First-principles data

We ran DFT-PBEsol on γ-Si3N4 (remark: without LO-TO splitting) and found that its highest Γ-point phonon frequency is 956 cm^-1. When Si3N4 (P63/m) is measured, the highest zone-centre phonon is 1047 cm⁻¹ (Raman).

When Ni21C6Sb2 in #225 is calculated with DFT-PBE, the magnetization M is 0.00 μB per atom.

When GaKO2 in #194 is calculated with SevenNet-0 (machine-learned potential), the cell volume per atom is 14.6 Å^3/atom. In the lab, GaKO2 (Pbca) shows a volume of 15.07 Å³/atom (diffraction).

When wurtzite InN in P63mc is calculated with HSE03, the theoretical lowest direct band-gap energy E_dir is 0.536 eV. Experiment gives InN (P63mc) a band gap of 0.7 eV (approximate).

We ran PET-OMat-S+D3(BJ) (machine-learned potential) on a two-dimensional structure of HfNBr (+2% in-plane biaxial strain) and found that its lowest Γ-point phonon frequency excluding acoustic modes (imaginary reported as negative) is 47.83 cm^-1.

We ran DFT-PBE on SnSiC2 in P-4m2 and found that its cell volume per atom is 13.3 Å^3/atom.

We ran DFT-PBE on eta-carbide Mo4Ni2C and found that its cell volume per atom is 12.8 Å^3/atom.

We ran PET-OMat-S (machine-learned potential) on BaMnGe2 in #139 and found that its Hill shear modulus is 20.10 GPa, its VRH-averaged elastic modulus E is 51.75 GPa, its Poisson's ratio (Hill) is 0.287, its polycrystalline P-wave velocity is 3.438 km/s, its isotropic aggregate VS is 1.879 km/s and its ΘD (elastic) is 214.5 K.